| Formula | Symmetry | Case | Functional | Calculated band gap [eV] | measured |
|---|---|---|---|---|---|
| CdMg3SSe3 | R3m | - | HSE06@PBE | 3.0 | - |
| NbMoS4 | P-6m2 | +1% uniaxial strain along [1-100] | DFT-PBEsol | 0.0 | - |
| Ta2O5 (ditantalum pentoxide) | Pmm2 | - | DFT-PBEsol | 2.0 | Ta2O5 (phase not stated): band gap 4.2 eV (300 K) |
| WMoS2Se2 | Cm | uniaxial [001] strain of +2.4% | rVV10 | 0.7 | WMoS2Se2 (alloy, P63/mmc): optical gap 1.74 eV (nanostructure, UV-Vis absorbance) |
| Ba2CeZrO6 | P4/mmm | - | DFT-HSE06 | 4.4 | - |
| Sn3S4Se2 | Cm | - | HSE06@PBE | 1.5 | - |
| TaMoC2 | P4/mmm | cell parameters taken from TaNbC2 | PW91 | 0.0 | - |
| beta-beryllium monoxide | - | +2% (001) biaxial strain, out-of-plane dimension fixed | HSE06@PBE | 8.7 | unstrained BeO (wurtzite, P63mc): band gap 10.6 eV |